First-principles data

Crystal & Space group & Case & Theory & Result & measured \\
\hline
CaCd$_2$As$_2$ & P-3m1 & temperature: 300 & Boltzmann equation in r²SCAN+rVV10 & mean lattice thermal conductivity in r2SCAN with dispersion forces at 300 K 2.76 W/(m K) & - \\
CaCd$_2$Sb$_2$ & P-3m1 & temperature: 300 & Boltzmann equation in r²SCAN+rVV10 & mean lattice thermal conductivity in r2SCAN with dispersion forces at 300 K 2.19 W/(m K) & thermal conductivity 1.06 W/(m K) (295 K, less the electrons' part, measured total less a negligible Wiedemann-Franz part) \\
NaLaSe$_2$ & R-3m & temperature: 300 & Boltzmann equation in r²SCAN+rVV10 & mean lattice thermal conductivity in r2SCAN with dispersion forces at 300 K 3.40 W/(m K); lattice thermal conductivity in its worst direction at 300 K by the Boltzmann equation in r2SCAN 1.62 W/(m K); ratio of the best direction's lattice thermal conductivity to the worst's at 300 K by the Boltzmann equation in r2SCAN 2.66; mean width of the phonons, as a share of their frequency, at 300 K by the Boltzmann equation in r2SCAN 2.0 %; share of the lattice thermal conductivity that is tunnelling between modes at 300 K by the Boltzmann equation in r2SCAN 3 % & - \\
magnesium polonide & F-43m & temperature: 300 & Boltzmann equation in r²SCAN+rVV10 & mean lattice thermal conductivity in r2SCAN with dispersion forces at 300 K 8.35 W/(m K) & - \\
PbPo & Fm-3m & temperature: 300 & Boltzmann equation in r²SCAN+rVV10 & mean lattice thermal conductivity in r2SCAN with dispersion forces at 300 K 1.77 W/(m K); lattice thermal conductivity in its worst direction at 300 K by the Boltzmann equation in r2SCAN 1.77 W/(m K); ratio of the best direction's lattice thermal conductivity to the worst's at 300 K by the Boltzmann equation in r2SCAN 1.00; mean width of the phonons, as a share of their frequency, at 300 K by the Boltzmann equation in r2SCAN 6.5 %; share of the lattice thermal conductivity that is tunnelling between modes at 300 K by the Boltzmann equation in r2SCAN 6 % & - \\
B2 potassium chloride & - & - & Boltzmann equation in r²SCAN+rVV10 & mean lattice thermal conductivity in r2SCAN with dispersion forces at 300 K 2.59 W/(m K) & KCl (sylvite, Fm-3m): thermal conductivity 6.53 W/(m K) (single crystal) \\
sodium iodide & P6$_3$/mmc & temperature: 300 & Boltzmann equation in r²SCAN+rVV10 & mean lattice thermal conductivity in r2SCAN with dispersion forces at 300 K 1.26 W/(m K) & NaI (NaCl structure, Fm-3m): thermal conductivity 1.33 W/(m K) (298 K) \\
Cs$_2$Ni$_3$S$_4$ & P6$_3$/mmc & - & Boltzmann equation in r²SCAN+rVV10 & mean lattice thermal conductivity in r2SCAN with dispersion forces at 300 K 3.16 W/(m K); lattice thermal conductivity in its worst direction at 300 K by the Boltzmann equation in r2SCAN 0.75 W/(m K); share of the lattice thermal conductivity that is tunnelling between modes at 300 K by the Boltzmann equation in r2SCAN 3 %; mean width of the phonons, as a share of their frequency, at 300 K by the Boltzmann equation in r2SCAN 1.2 %; ratio of the best direction's lattice thermal conductivity to the worst's at 300 K by the Boltzmann equation in r2SCAN 5.79 & - \\
barium bromide & P4/n & temperature: 300 & Boltzmann equation in r²SCAN+rVV10 & mean lattice thermal conductivity in r2SCAN with dispersion forces at 300 K 0.67 W/(m K); lattice thermal conductivity in its worst direction at 300 K by the Boltzmann equation in r2SCAN 0.54 W/(m K); ratio of the best direction's lattice thermal conductivity to the worst's at 300 K by the Boltzmann equation in r2SCAN 1.35; mean width of the phonons, as a share of their frequency, at 300 K by the Boltzmann equation in r2SCAN 3.5 %; share of the lattice thermal conductivity that is tunnelling between modes at 300 K by the Boltzmann equation in r2SCAN 34 % & - \\
K2Te & Fm-3m & - & Boltzmann equation in r²SCAN+rVV10 & mean lattice thermal conductivity in r2SCAN with dispersion forces at 300 K 2.88 W/(m K) & - \\
SrCa$_2$I$_6$ & C2/m & temperature: 300 & Boltzmann equation in r²SCAN+rVV10 & mean lattice thermal conductivity in r2SCAN with dispersion forces at 300 K 0.54 W/(m K); lattice thermal conductivity in its worst direction at 300 K by the Boltzmann equation in r2SCAN 0.40 W/(m K); ratio of the best direction's lattice thermal conductivity to the worst's at 300 K by the Boltzmann equation in r2SCAN 1.63; mean width of the phonons, as a share of their frequency, at 300 K by the Boltzmann equation in r2SCAN 4.0 %; share of the lattice thermal conductivity that is tunnelling between modes at 300 K by the Boltzmann equation in r2SCAN 19 % & - \\
orthorhombic calcium bromide & - & temperature: 300 & Boltzmann equation in r²SCAN+rVV10 & mean lattice thermal conductivity in r2SCAN with dispersion forces at 300 K 1.57 W/(m K); lattice thermal conductivity in its worst direction at 300 K by the Boltzmann equation in r2SCAN 1.38 W/(m K); ratio of the best direction's lattice thermal conductivity to the worst's at 300 K by the Boltzmann equation in r2SCAN 1.25; mean width of the phonons, as a share of their frequency, at 300 K by the Boltzmann equation in r2SCAN 3.1 %; share of the lattice thermal conductivity that is tunnelling between modes at 300 K by the Boltzmann equation in r2SCAN 7 % & - \\
Ba$_3$TeO$_4$Br$_2$ & Amm2 & - & Boltzmann equation in r²SCAN+rVV10 & mean lattice thermal conductivity in r2SCAN with dispersion forces at 300 K 2.32 W/(m K); lattice thermal conductivity in its worst direction at 300 K by the Boltzmann equation in r2SCAN 0.81 W/(m K); share of the lattice thermal conductivity that is tunnelling between modes at 300 K by the Boltzmann equation in r2SCAN 5 %; mean width of the phonons, as a share of their frequency, at 300 K by the Boltzmann equation in r2SCAN 2.0 %; ratio of the best direction's lattice thermal conductivity to the worst's at 300 K by the Boltzmann equation in r2SCAN 3.86 & - \\